At the HSE06 level, CaPtF6 in R-3 shows a calculated min. direct gap of 4.99 eV.
According to HSE06, AgBTeS in Cc has a calculated min. direct gap of 1.80 eV and a calculated E_g (with SOC) of 1.75 eV.
According to r2SCAN, CuZr2Sb3 in P-4m2 has a magnetic moment of 0.00 μ_B/atom.
At the r2SCAN level, CsSi3As3 in Pbam shows a bulk modulus K of 30 GPa.
According to r2SCAN, Al5Cu5Sr2 in Cmmm (spin-orbit: if heavy) has a phonon-limited resistivity at 300 K along the most conductive direction (r2SCAN, with any spin-orbit correction) of 14.07 micro-ohm cm, a r2SCAN electrical resistivity anisotropy ratio (max/min, including any SOC correction) of 1.49, a Ziman resistivity ρ_e-ph at T = 77 K (r²SCAN plus SOC correction, if any) of 2.46 micro-ohm cm, a r2SCAN phonon-limited temperature coefficient of resistivity α at 300 K with any correction for spin-orbit coupling of 0.372 % per K, a τ_Drude(300 K) of 11.72 fs and an intraband plasma energy at the r2SCAN level of 4.94 eV.
At the r2SCAN level, HfPbS3 in Pnma (temperature: 300, carriers: holes, doping: 19) shows a thermoelectric power factor (PF) anisotropy ratio, best/worst axis, with hole doping optimized for the best axis (AMSET, T = 300 K) of 29.3, a ZT_max (p-type, T = 300 K, κ_ph assumed) of 0.10, a valence-band deformation potential of 1.8 eV and an electronic dielectric constant supplied to AMSET of 8.1.
At the Boltzmann equation in r²SCAN level, SnCaO3 in Pnma shows a proportion of κ_L due to wave-like phonon tunnelling at 300 K (Boltzmann equation, r2SCAN) of 7.82 %, a lattice thermal conductivity anisotropy ratio κ_max/κ_min at 300 K (BTE, r2SCAN) of 1.06, a lattice contribution to the thermal conductivity along the least conducting axis at 300 K, calculated by solving the BTE with the r²SCAN functional of 6.67 W/mK, a mean relative phonon linewidth at 300 K (BTE, r2SCAN) of 1.95 % and a κ_l,avg at T = 300 K (r²SCAN) of 6.88 W/mK. In the lab, it shows a thermal conductivity of 0.0302 W/(cm K) (ceramic, 317.9 K, sample density 5.08 g/cm3, water absorption 0.57%, longitudinal heat flow).
At the HSE06 level, ZnCu2GeSe2S2 in Pmn2_1 shows a calculated band gap of 1.45 eV. As measured, ZnCu2GeSe2S2 (alloy, I-4) has a band gap of 1.69 eV (film, external quantum efficiency edge).
According to r²SCAN+U, UCrO4 in Pbcn has a ρ_calc of 8.00 g/cm^3 and an energy relative to the most stable decomposition products of -31 meV/atom.
According to AMSET without the carriers' screening of phonons (r²SCAN's bands fitted to HSE06's, with spin-orbit coupling), AgGaTe2 in I-42d has a hole mobility at 600 K (AMSET) of 59 cm²/Vs, a peak thermoelectric power factor (PF) for holes calculated with AMSET at 600 K of 18.5 μW/(cm K²), an AMSET-predicted Seebeck coefficient α at n_h = 10¹⁹ cm⁻³ and T = 600 K of 337 μV/K, a ZT_max (p-type, T = 600 K, κ_ph assumed) of 0.63, a second-best-axis μ_p at 600 K computed with AMSET of 54 cm²/Vs and a polar optical phonon scattering rate of holes in the pure crystal at 600 K of 57.2 per ps.
According to r²SCAN with the coupling to phonons, CoYSi2 in Cmcm has a γ (r2SCAN, with SOC correction if any) of 5.92 mJ/(mol K²).
According to r2SCAN, Ge2TeS in P21/m has a bulk modulus K of 22 GPa.